ReSTe (F-43m)
functional: PBEsol
volume per atom: 21.0 Å³/atom
experiment: volume = 21.11 Å³/atom (296 K, diffraction)

CO2 (I-42d)
functional: rev-vdW-DF2
calculated lowest direct bandgap: 8.046 eV

rhombohedral aluminium fluoride, in the unit cell of GaF$_{3}$
functional: GLLB-SC
remark: doubtful
reciprocal of the direction-averaged inverse hole effective mass: 1.244 m_e

α-calcium fluoride, (111) biaxial strain, ε$_{∥}$ = +2%, ε$_{⊥}$ = 0
functional: LDA
reciprocal of the direction-averaged inverse hole effective mass: 1.970 m_e

Lu-Ru compound LuRu (Pm-3m)
functional: PBEsol
unit-cell edge length a: 3.288 Å
ρ: 12.89 g/cm^3
mean distance to the closest neighbouring atom: 2.848 Å
average bond length from Lu to its 8 closest atoms: 2.848 Å
experiment: a = 3.329 Å (diffraction)

cubic boron arsenide (F-43m)
functional: GW (G₀W₀@PBE)
calculated E$_{g}$: 1.69 eV
experiment: band gap = 1.8 eV (approximate value)

Ga$_{2}$AlNP$_{2}$ (Imm2)
functional: SevenNet-l3i5 (machine-learned potential)
remark: without LO-TO splitting
highest Γ-point phonon frequency: 461 cm⁻¹

sodium lithium selenide (NaLi$_{7}$Se$_{4}$) (P-43m)
functional: PET-OMAD-S (machine-learned potential)
enthalpy of formation: -1.21 eV atom⁻¹

calcium rhodium phosphide (CaRh$_{2}$P$_{2}$) (I4/mmm)
functional: r2SCAN
electronic DOS in a window of about ±0.2 eV centered on the Fermi energy: 0.551 states/eV per atom
polarization-averaged intraband plasma energy: 2.966 eV
basal-plane Drude plasma energy ħω_p: 2.385 eV
intraband plasma frequency ω$_{p}$ (E ∥ c): 3.876 eV
product of resistivity and electron mean free path, averaged over directions: 21.37 10⁻¹⁶ Ω m²
ρλ figure of merit for basal-plane transport: 30.75 10⁻¹⁶ Ω m²

ScPd2Ga (Fm-3m)
functional: LDA
remark: without LO-TO splitting
highest Γ-point phonon frequency: 244 cm⁻¹

cesium fluorosilicate (Cs$_{2}$SiF$_{6}$) (Fm-3m)
functional: PBEsol
modulus of rigidity (Hill average): 6.99 GPa
Young's modulus (Voigt–Reuss–Hill average): 18.64 GPa
elastic tensor component C$_{11}$: 27.73 GPa
elastic tensor component C$_{12}$: 13.89 GPa
elastic tensor component C$_{44}$: 7.04 GPa

HInO$_{2}$ (Pmn2$_{1}$)
functional: PBEsol
remark: doubtful
reciprocal of the direction-averaged inverse hole effective mass: 1.649 m_e

zinc cadmium telluride (ZnCd$_{3}$Te$_{4}$) (P-43m)
functional: PBEsol
compression modulus: 44 GPa

titanium vanadium carbide (TiVC$_{2}$) (P4/mmm), in the unit cell of TiNbC$_{2}$
functional: WC
calculated E$_{g}$: 0.00 eV

defect chalcopyrite zinc aluminum selenide, in the unit cell of CdAl$_{2}$Se$_{4}$
functional: LDA
elastic tensor component C$_{33}$: 53.66 GPa
elastic tensor component C$_{44}$: 33.93 GPa
ν (Hill average): 0.212
polycrystalline longitudinal elastic wave velocity v$_{l}$: 3.956 km/s
transverse elastic wave velocity in the polycrystal: 2.392 km/s
Debye temperature from elastic constants: 271.7 K

Rh-Pt-Ir compound RhPtIr$_{2}$ (P4/mmm)
functional: PBE
electronic DOS in a window of about ±0.2 eV centered on the Fermi energy: 1.197 states/eV per atom
mean Fermi velocity ⟨v$_{F}$⟩: 4.272 10⁵ m/s

potassium yttrium sulfide (KYS$_{2}$) (R-3m)
functional: PET-OMAD-S (machine-learned potential)
remark: without LO-TO splitting
highest Γ-point phonon frequency: 266 cm⁻¹

Ti-Ru-Ni-Al compound TiRuNiAl (P4mm)
functional: PBEsol
compression modulus: 200 GPa

potassium sodium hydride (KNaH$_{2}$) (P4/mmm)
functional: LDA
remark: doubtful: it includes the strain energy of another functional's geometry
excess enthalpy over a mechanical mixture of Fm-3m NaH and Fm-3m KH: 53.86 meV per atom

Al$_{2}$PAs (P-4m2)
functional: PBE
enthalpy of formation: -0.55 eV atom⁻¹

fcc platinum, 1.5 GPa
functional: r2SCAN
e-ph coupling constant: 0.676
electron mean free path λ (300 K): 5.236 nm
experiment: Pt (Fm-3m) at ambient pressure: electron–phonon coupling constant = 0.6 (empirical, from tunnelling, Tc and specific heat)

CaAl2Si2-type BaCd$_{2}$As$_{2}$ (P-3m1)
functional: PET-OMAD-S (machine-learned potential)
modulus of rigidity (Hill average): 26.00 GPa
Young's modulus (Voigt–Reuss–Hill average): 65.85 GPa
elastic tensor component C$_{11}$: 88.88 GPa
elastic tensor component C$_{12}$: 28.24 GPa
elastic tensor component C$_{13}$: 28.63 GPa
elastic tensor component C$_{33}$: 75.32 GPa

fluorite cadmium(II) fluoride (Fm-3m), +1.5% biaxial strain parallel to (001)
functional: HSE06
calculated E$_{g}$: 5.12 eV
experiment: unstrained CdF2 (cubic fluorite, Fm-3m): band gap = 8.0 eV

tungsten silicide (WSi) (Pm-3m)
functional: PBE
volume per atom: 14.3 Å³/atom